First-principles data

Calculations on zinc blende ZnTe (+1.5% isotropic strain within the (001) plane) with GW (G₀W₀@PBE) yield a theoretical band gap of 2.1 eV. In experiments on unstrained ZnTe (F-43m), the band gap is 2.39 eV (2 K). With GW (G₀W₀@PBE), we obtain for rock salt MgS (No. 225) a theoretical band gap of 4.2 eV. Calculations on ZrSiC2 (No. 156) ([11-20] axis strained uniaxially by +2.4%) with GGA-PBEsol yield a theoretical band gap of 1.0 eV. Calculations on ordered Cd0.5Zn0.5Se (No. 115) (pressurized to 2 GPa) with HSE06@PBE yield a theoretical band gap of 1.8 eV. Measurements on Cd0.5Zn0.5Se (alloy, F-43m) at ambient pressure find a band gap of 2.1 eV (experimental value quoted from Adachi's 2009 compilation). With HSE06@PBE, we obtain for B4 MgO (keeping the ZnO lattice) a theoretical band gap of 5.3 eV. In the lab, unstrained MgO (Fm-3m) shows a band gap of 7.8 eV. With HSE, we obtain for half-Heusler ScNiSb (F-43m) a theoretical band gap of 0.4 eV. When it is measured, the band gap is 0.38 eV (Arrhenius fit of resistivity). With LDA, we obtain for CaC2-type BaO2 (pressurized to 2.5 GPa) a theoretical band gap of 2.0 eV. Calculations on hcp Os (-1.6% isotropic strain within the (0001) plane) with r²SCAN yield a theoretical band gap of 0.0 eV. In experiments on unstrained Os (P63/mmc), the band gap is 0 eV (a metal, no gap). With GGA-PBEsol, we obtain for Ga2AlN3 (No. 119) (biaxially strained by +1% in the (001) plane, cell otherwise fixed) a theoretical band gap of 2.3 eV. As measured, Ga2AlN3 (alloy, P63mc) has a band gap of 4.09 eV (film, photoluminescence peak). With revPBE+D3(BJ), we obtain for ordered AlSb0.25As0.75 (No. 215) a theoretical band gap of 0.8 eV. With HSE06@PBE, we obtain for zinc blende BeS ([110] axis strained uniaxially by +0.5%) a theoretical band gap of 4.0 eV. Experimentally, unstrained BeS (F-43m) has a band gap of 5.5 eV. With LDA, we obtain for WAlN2 (No. 156) a theoretical band gap of 0.0 eV. With GGA-PBEsol, we obtain for InGa2PSb2 (No. 119) (keeping the InGa2PAs2 lattice) (remark: doubtful: the gap is so narrow that the bands may be crossed or inverted) a theoretical band gap of 0.0 eV. With GFN1-xTB (tight binding), we obtain for B2NAs (P-4m2) (+3% uniaxial strain along [110], other dimensions held) a theoretical band gap of 1.8 eV. Calculations on cubic ZnSe (biaxially strained by +3% in the (110) plane, cell otherwise fixed) with LDA yield a theoretical band gap of 1.0 eV. In the lab, unstrained ZnSe (zincblende, F-43m) shows a band gap of 2.7 eV (298 K). With PBE0, we obtain for Al4Sb3As (R3m) a theoretical band gap of 1.8 eV. With GGA-PBEsol, we obtain for LiCdPS4 (I-4) a theoretical band gap of 2.7 eV. With GGA-PBE, we obtain for VB (Cmcm) (on the lattice of NiB) a theoretical band gap of 0.0 eV. With HSE06@PBE, we obtain for BSb (No. 216) a theoretical band gap of 1.2 eV. Calculations on rock salt KBr with LDA yield a theoretical band gap of 4.1 eV. Experimentally, it has a band gap of 7.5 eV (NaCl structure, approximate value). Calculations on PbSb2O6 (No. 162) (pressurized to 12 GPa) with HSE yield a theoretical band gap of 2.9 eV. When PbSb2O6 (P-31m) at ambient pressure is measured, the band gap is 3.54 eV (powder, UV-vis diffuse reflectance). Calculations on H-phase Ti2AlC (biaxially strained by +3% in the (0001) plane, cell otherwise fixed) with GGA-PBEsol yield a theoretical band gap of 0.0 eV. As measured, unstrained Ti2AlC (MAX phase, P63/mmc) has a band gap of 0 eV (a metal, no gap). Calculations on AlBP2 (R3m) (-1.5% biaxial strain in the (11-20) plane, other dimensions held) with GGA-PBEsol yield a theoretical band gap of 0.2 eV. With GGA-PBEsol, we obtain for Cd2STe (P-4m2) (+1.5% biaxial strain in the (001) plane) a theoretical band gap of 0.4 eV.